Computed values

When Cd₃Te₂S (Imm2, No. 44) is calculated with QSGW with the vertex, the quasiparticle band gap from QSGW including vertex corrections is 1.78 eV and the minimum vertical gap Eg,dir at the vertex-corrected QSGW level is 1.78 eV. When α-BaZn₂As₂ (Pnma, No. 62) is calculated with QSGW with the vertex, the quasiparticle band gap from QSGW including vertex corrections is 1.09 eV and the minimum vertical gap Eg,dir at the vertex-corrected QSGW level is 1.09 eV. In the lab, BaZn2As2 (tetragonal ThCr2Si2-type (beta), I4/mmm) shows a band gap of 0.23 eV (ceramic, four-probe dc conductivity). When AgCd2InSe4 (I-42m) is calculated with QSGW with the vertex, the quasiparticle band gap from QSGW including vertex corrections is 1.58 eV and the minimum vertical gap Eg,dir at the vertex-corrected QSGW level is 1.58 eV. We ran QSGW with the vertex on GaOF (P4₁2₁2, No. 92) and found that its quasiparticle band gap from QSGW including vertex corrections is 7.36 eV and its minimum vertical gap Eg,dir at the vertex-corrected QSGW level is 7.36 eV.